La2Co12P7 in No. 174 was studied in r²SCAN, where its E_f equals -0.65 eV atom⁻¹.
Rb3Na2ZnF9 in No. 164 was studied in r²SCAN, where its E_f equals -2.53 eV atom⁻¹.
Experiment gives Ti5Ge3 (P63/mcm) a formation enthalpy of -558.4 kJ/mol (powder, 298 K, Knudsen effusion mass spectrometry). Within r²SCAN, Ti5Ge3 in No. 140 is found to have an E_f of -0.68 eV atom⁻¹.
RuPtAs6 in No. 12 was studied in r²SCAN, where its E_f equals -0.41 eV atom⁻¹.
Within r²SCAN, Ca2MnGe2 in C2/m is found to have an E_f of -0.62 eV atom⁻¹.
Ba3CuTc2O9 in No. 12 was studied in r²SCAN, where its E_f equals -2.21 eV atom⁻¹.
Within r²SCAN+rVV10, Ag2Pb3Br8 in No. 12 is found to have an E_f of -0.82 eV atom⁻¹.
Within r²SCAN+rVV10, C10H9NO3 in P-1 is found to have an E_f of -0.29 eV atom⁻¹.